At the DFT (PBEsol) level, monoclinic ordered Si₀.₇₅Ge₀.₂₅O₂ (Cc) shows an average electronic part of the relative permittivity of 2.788 and a zero-frequency electronic refractive index (directional average) of 1.670. According to DFT (r2SCAN), TlGa4AlP6 (P3m1) (remark: doubtful) has an average electronic part of the relative permittivity of 9.806 and a zero-frequency electronic refractive index (directional average) of 3.131. At the DFT-LDA level, tetragonal Sr₄AsBiO (I4mm) (remark: doubtful: the k-mesh, or the interpolation on it, may be too coarse) shows an average electronic part of the relative permittivity of 9.824. According to EV93, tetragonal Tl₂TeS₄ (I4/m) has an average electronic part of the relative permittivity of 8.565 and a zero-frequency electronic refractive index (directional average) of 2.927. At the SOGGA level, monoclinic PbCO₂Cl (C2/m) shows an average electronic part of the relative permittivity of 4.665 and a zero-frequency electronic refractive index (directional average) of 2.160. According to DFT (PBEsol), orthorhombic CaAl₂Se₄ (Cccm) has an average electronic part of the relative permittivity of 6.295 and a zero-frequency electronic refractive index (directional average) of 2.509. At the DFT-LDA level, monoclinic Rb₂PdF₂IBr (Pm) (remark: doubtful) shows an average electronic part of the relative permittivity of 3.481 and a zero-frequency electronic refractive index (directional average) of 1.866. According to DFT (r2SCAN), monoclinic BeMg₃TeS₃ (Cm) has an average electronic part of the relative permittivity of 4.499 and a zero-frequency electronic refractive index (directional average) of 2.121. According to DFT (PBEsol), tetragonal K₂NaAgO₂ (P-4m2) (remark: doubtful) has an average electronic part of the relative permittivity of 4.710 and a zero-frequency electronic refractive index (directional average) of 2.170. According to DFT (PBEsol), NaZn2AlTe4 (I-42m) (remark: doubtful) has an average electronic part of the relative permittivity of 7.568 and a zero-frequency electronic refractive index (directional average) of 2.751. According to DFT (PBEsol), Na4H2O2BrCl (Pm) has an average electronic part of the relative permittivity of 2.641 and a zero-frequency electronic refractive index (directional average) of 1.625. According to DFT (PBEsol), Sr2BeN2 (I4/mmm) (remark: doubtful) has an average electronic part of the relative permittivity of 5.702 and a zero-frequency electronic refractive index (directional average) of 2.388. According to r2SCAN+D4, rhombohedral ordered Mg₀.₄Cd₀.₆S (R3m) (under an applied pressure of 1 GPa) has an average electronic part of the relative permittivity of 4.707, a zero-frequency electronic refractive index (directional average) of 2.170 and an optical anisotropy Δn (ne − no) of -0.012. At the DFT (PBEsol) level, tetragonal KNaS (P4/nmm) shows an average electronic part of the relative permittivity of 3.593, a zero-frequency electronic refractive index (directional average) of 1.895 and an optical anisotropy Δn (ne − no) of 0.004. According to DFT (PBEsol), tetragonal Sr₄GeS₅ (I4/mmm) (remark: doubtful) has an average electronic part of the relative permittivity of 7.423 and a zero-frequency electronic refractive index (directional average) of 2.724. According to DFT (PBEsol), rhombohedral KGaSbH (R3m) (remark: doubtful) has an average electronic part of the relative permittivity of 8.982 and a zero-frequency electronic refractive index (directional average) of 2.997. At the DFT (PBEsol) level, tetragonal HfTiN₂S (I4mm) (remark: doubtful: two programs disagree under PBEsol) shows an average electronic part of the relative permittivity of 9.770 and a zero-frequency electronic refractive index (directional average) of 3.126. At the DFT (r2SCAN) level, orthorhombic barium silicide (biaxially strained by +1.6% in the (010) plane) (remark: doubtful) shows an average electronic part of the relative permittivity of 9.943 and a zero-frequency electronic refractive index (directional average) of 3.153. According to r2SCAN+D3(BJ)-ATM, 15R-carborundum has an average electronic part of the relative permittivity of 6.612, a zero-frequency electronic refractive index (directional average) of 2.571 and an optical anisotropy Δn (ne − no) of 0.043. When SiC (R3m) is measured, the electronic permittivity is 6.52 (15R, in the basal plane, 300 K) and the refractive index is 2.65 (15R, in the basal plane). When SiC (15-layer polytype, R3m) is measured, the size of the birefringence is 0.0474 (doped, at 584 nm, interference fringes in a prism). According to DFT (PBEsol), orthorhombic Cs₂CaICl₃ (Immm) has an average electronic part of the relative permittivity of 2.737 and a zero-frequency electronic refractive index (directional average) of 1.654. At the AK13 level, rhombohedral RbPt₂Se₃ (R-3m) shows an average electronic part of the relative permittivity of 7.368 and a zero-frequency electronic refractive index (directional average) of 2.714. According to DFT (PBEsol), monoclinic CdZn₂SSe₂ (Cm) (remark: doubtful) has an average electronic part of the relative permittivity of 7.185 and a zero-frequency electronic refractive index (directional average) of 2.680. At the DFT (PBEsol) level, NaMgAt3 (P63/mmc) (at 3 GPa) (remark: doubtful) shows an average electronic part of the relative permittivity of 5.353 and a zero-frequency electronic refractive index (directional average) of 2.314. At the DFT (PBEsol) level, monoclinic La₄O₂Te₃S (Cm) (remark: doubtful) shows an average electronic part of the relative permittivity of 8.629 and a zero-frequency electronic refractive index (directional average) of 2.938. At the DFT (PBEsol) level, monoclinic ordered BaCaSi₀.₅Ge₀.₅S₄ (Pm) shows an average electronic part of the relative permittivity of 5.280 and a zero-frequency electronic refractive index (directional average) of 2.298. At the r2SCAN+D3(BJ)-ATM level, wurtz-stannite Cu₂CdSiS₄ (under an applied pressure of 2.5 GPa) shows an average electronic part of the relative permittivity of 6.760 and a zero-frequency electronic refractive index (directional average) of 2.600. At the DFT (PBEsol) level, monoclinic Y₃Tl₃S₃TeSe₂ (Cm) shows an average electronic part of the relative permittivity of 8.600 and a zero-frequency electronic refractive index (directional average) of 2.933. According to DFT (PBEsol), rhombohedral NaLi₂O₃ (R32) has an average electronic part of the relative permittivity of 2.821, a zero-frequency electronic refractive index (directional average) of 1.680 and an optical anisotropy Δn (ne − no) of 0.259. According to r2SCAN+D3(BJ)-ATM, Ba3SrTa2S9 (P-3m1) (remark: doubtful) has an average electronic part of the relative permittivity of 7.027 and a zero-frequency electronic refractive index (directional average) of 2.651. According to r2SCAN+D3(BJ), Cs3RbSr2Ca2As4 (Fmm2) has an average electronic part of the relative permittivity of 5.416 and a zero-frequency electronic refractive index (directional average) of 2.327. According to DFT (PBEsol), trigonal Hf₂TiSiC₄ (P3m1) (remark: doubtful) has an average electronic part of the relative permittivity of 14.62, an average lattice thermal conductivity at 300 K of 26.20 W m⁻¹ K⁻¹, a lattice thermal conductivity κ⊥ (normal to c) at 300 K of 36.05 W m⁻¹ K⁻¹, a κL,c(300 K) of 6.488 W m⁻¹ K⁻¹, a direction-averaged lattice contribution to the thermal conductivity at 300 K with every element isotopically pure of 26.95 W m⁻¹ K⁻¹ and a zero-frequency electronic refractive index (directional average) of 3.824. At the DFT (PBEsol) level, rhombohedral ordered In₀.₂Ga₀.₈P (R3m) (remark: doubtful) shows an average electronic part of the relative permittivity of 10.89, an average lattice thermal conductivity at 300 K of 39.37 W m⁻¹ K⁻¹, a lattice thermal conductivity κ⊥ (normal to c) at 300 K of 45.77 W m⁻¹ K⁻¹, a κL,c(300 K) of 26.58 W m⁻¹ K⁻¹, a direction-averaged lattice contribution to the thermal conductivity at 300 K with every element isotopically pure of 41.74 W m⁻¹ K⁻¹ and a zero-frequency electronic refractive index (directional average) of 3.299.